At the DFT (PBEsol) level, Y2PdAuAl4 (Amm2) shows a bulk modulus B0 of 104 GPa.

At the MACE-MPA-0 (machine-learned potential) level, RbAuSeTe2 (C2/c) (remark: without LO-TO splitting) shows a highest phonon wavenumber at q = 0 (without LO–TO splitting) of 188 1/cm.

At the DFT (r2SCAN) level, NaLi2N9 (C2/m) shows a mean bond length at the Li site for 6-fold coordination of 2.268 Å and a mean bond length at the Na site for 6-fold coordination of 2.442 Å.

According to hybrid DFT (HSE06), RuGaGe (F-43m) (remark: without LO-TO splitting) has a highest phonon wavenumber at q = 0 (without LO–TO splitting) of 185 1/cm.

According to PET-OMat-S (machine-learned potential), NaInSe2 (R3m) has a volume of 25 Å^3/atom. In experiments on NaInSe2 (R-3m), the volume is 23.79 Å³/atom (diffraction).

At the DFT (r2SCAN) level, CdZnGeS4 (I-4) shows a low-frequency dielectric constant of 9.

According to SG4, CsSnAlF6 (P1) has a ⟨ε∞⟩ of 2.429 and a long-wavelength index of refraction (isotropic average) of 1.558.

At the MACE-MPA-0 (machine-learned potential) level, LaIr2Al3 (P6/mmm) shows a volume of 18 Å^3/atom.

At the hybrid DFT (HSE06) level, MnCoGa (I4mm) (remark: doubtful) shows a formation energy of -0.3 eV atom⁻¹.

At the DD-RSH-CAM level, Cs2AuI (P4/mmm) shows a theoretical minimum direct energy gap of 3.852 eV.

According to DFT (r2SCAN), Y2PtCu (Amm2) has a formation energy of -0.9 eV atom⁻¹.

At the DFT (r2SCAN) level, Al2Y (I4/mmm) (on the lattice of Mg2Y) shows an average distance from each atom to its closest neighbor of 3.122 Å and an Al-site bond length averaged over the 12 nearest neighbours of 3.284 Å.

At the DFT (r2SCAN) level, ordered PbGe0.5Sn0.5 (Pmm2) (P = 1.5 GPa) shows a volume of 34 Å^3/atom.

According to vdW-DF3-opt1, ScIn2GaO6 (P-6m2) has a volume of 12 Å^3/atom.

At the DFT (PBEsol) level, Au2In (I4/mmm) shows a Debye temperature (elastic) of 141.4 K.

According to MS-B86bl, GaAl3As2P2 (P3m1) has a formation energy of -0.5 eV atom⁻¹.

According to r2SCAN+D3(BJ)-ATM, C15 Laves phase TaV2 has a volume of 15 Å^3/atom. Experimentally, TaV2 (Fd-3m) has a volume of 15.29 Å³/atom (diffraction).

At the PBEsol+DMFT level, 1T-MnSe2 (P-3m1) shows a largest persistent d-electron local moment in the paramagnet of 3.107 Bohr magnetons and a maximum instantaneous local moment of a d shell of 3.352 Bohr magnetons.

According to MN15-L, ZnAl2Se4 (I-42m) (+2% biaxial strain parallel to (110)) has a theoretical minimum direct energy gap of 2.695 eV. In the lab, unstrained ZnAl2Se4 (I-4) shows a band gap of 3.52 eV (13 K, optical energy gap).

At the DFT (PBEsol) level, Lu2HfO5 (C2/c) (remark: doubtful: two programs disagree under PBEsol) shows an electron band mass of 0.45 m0.

According to PET-OMAD-S (machine-learned potential), ordered In0.5Ga0.5S (Pmn2_1) has a formation energy of -0.6 eV atom⁻¹.

At the DFT (r2SCAN) level, Mg3VO4 (P2/c) (under biaxial strain of -3.6% in the (100) plane, other dimensions fixed) shows a theoretical minimum direct energy gap of 2.758 eV.

According to HSE12s, Nb4Co5Ir3 (P2/m) has a theoretical electronic band gap of 0.0 eV.

According to RPA@r2SCAN, ScRh3 (Pm-3m) has a formation energy of -0.6 eV atom⁻¹. Measurements on it find a formation enthalpy of -206.8 kJ/mol (powder, direct synthesis calorimetry).

At the LAK level, rhombohedral Al4C3 (R-3m) shows a theoretical electronic band gap of 1.9 eV. As measured, Al4C3 (R-3m) has a band gap of 2.0 eV (approximate value).

At the DFT (r2SCAN) level, GeSi2 (P-3m1) (P = 2 GPa) shows a volume of 20 Å^3/atom.

At the DFT (PBEsol) level, CdCu4 (I4/m) shows a minimum optical phonon frequency ω_min at the Γ point (imaginary modes negative) of 121.5 1/cm.

According to DFT (PBEsol), PbGeSi2O8 (Immm) has a bulk modulus B0 of 225 GPa.

According to DFT (PBEsol), Ca2AgIn (P4/mmm) has a volume of 26 Å^3/atom.

According to hybrid DFT (HSE06), ordered NdNiGe0.5Si0.5 (P-6m2) has a density of electronic states g(E) within roughly 0.2 eV on either side of the Fermi level of 0.516 states/eV per atom, a spin polarisation near the Fermi level of -53.00 % and a largest atomic spin magnetic moment of 3.068 Bohr magnetons.

According to EAM (force field), Zr2AgAl (P4/mmm) (+0.5% uniaxial strain along [110]) has a minimum optical phonon frequency ω_min at the Γ point (imaginary modes negative) of 79.58 1/cm.

According to SevenNet-0 (machine-learned potential), SrZrPbO5 (P-1) has a Voigt–Reuss–Hill shear modulus of 34.79 GPa, a modulus of elasticity (Hill average) of 90.52 GPa, a Voigt-Reuss-Hill Poisson ratio ν_VRH of 0.301, a polycrystalline longitudinal sound velocity of 4.493 km/s, a polycrystalline transverse sound velocity of 2.398 km/s and a Debye temperature (elastic) of 316.6 K.